At the rev-vdW-DF2 level, MoO2Cl2 (Cc) (remark: not checked against measurements; has imaginary modes) shows an energy of formation (from solid Mo and O₂ gas and Cl₂ gas) of -1.60 eV per atom.
At the rev-vdW-DF2 level, Ir3Si4 (Pnma) shows an energy of formation of -0.61 eV per atom.
Experiment gives ZrCl2 (phase not stated) a formation enthalpy of -1.734 eV/atom (298.15 K). According to RPBE//rev-vdW-DF2, 3R-ZrCl2 (remark: not checked against measurements) has an energy of formation of -1.55 eV per atom.
According to RPBE//rev-vdW-DF2, δ-Pd2Al3 (P-3m1) (remark: counts from a falsely ferromagnetic state of an element) has an energy of formation of -0.75 eV per atom.
At the rev-vdW-DF2 level, PdH (Fm-3m) (remark: not checked against measurements; counts from a falsely ferromagnetic state of an element; has imaginary modes) shows an energy of formation of -0.05 eV per atom.
In the lab, Ni3Si (Pm-3m) shows a formation enthalpy of -35.5 kcal/mol (β', cubic). According to RPBE on rescaled r2SCAN geometries, Ni3Si (Pm-3m) has an energy of formation of -0.43 eV per atom.
In experiments on Pt2Al3 (P-3m1), the formation enthalpy is -475 kJ/mol (quoted from the de Boer and Pretorius compilations). At the RPBE//rev-vdW-DF2 level, Pt2Al3 (P-3m1) shows an energy of formation of -0.98 eV per atom.
At the r2SCAN+rVV10//rev-vdW-DF2 level, MoI3 (P6_3/mcm) (remark: not checked against measurements; has imaginary modes; open d shells are described poorly without a U) shows an energy of formation (from solid Mo and I₂ gas) of -0.68 eV per atom.
As measured, TaN (hexagonal) has a formation enthalpy of -1.3 eV/atom (298 K). At the r2SCAN+rVV10//rev-vdW-DF2 level, TaN (P-62m) (remark: not checked against measurements) shows an energy of formation of -1.42 eV per atom.
According to RPBE//rev-vdW-DF2, MoOBr4 (P-1) (remark: not checked against measurements; has imaginary modes) has an energy of formation (from solid Mo and O₂ gas and Br₂ gas) of -0.76 eV per atom.
According to r2SCAN+rVV10//rev-vdW-DF2, MoZn7 (Fm-3m) (remark: not checked against measurements) has an energy of formation of -0.01 eV per atom.
According to RPBE//rev-vdW-DF2, Hf3P (P4_2/n) (remark: not checked against measurements) has an energy of formation (from solid Hf and black phosphorus) of -0.77 eV per atom.
When NiF2 (P42/mnm) is measured, the formation enthalpy is -651.5 kJ/mol (298 K). At the RPBE//rev-vdW-DF2 level, rutile NiF2 (P4_2/mnm) (remark: not checked against measurements; open d shells are described poorly without a U) shows an energy of formation of -1.65 eV per atom.
At the optB88-vdW//rev-vdW-DF2 level, RhH (Fm-3m) (remark: not checked against measurements) shows an energy of formation of 0.12 eV per atom.
According to optB88-vdW//rev-vdW-DF2, CuBr2 (C2/m) (remark: not checked against measurements; has imaginary modes; open d shells are described poorly without a U) has an energy of formation (from solid Cu and Br₂ gas) of -0.57 eV per atom.
Experiment gives IrAl (Pm-3m) a formation enthalpy of -185 kJ/mol (give or take 0.018, by direct synthesis calorimetry). According to PBEsol on rescaled r2SCAN geometries, IrAl (Pm-3m) has an energy of formation of -0.94 eV per atom.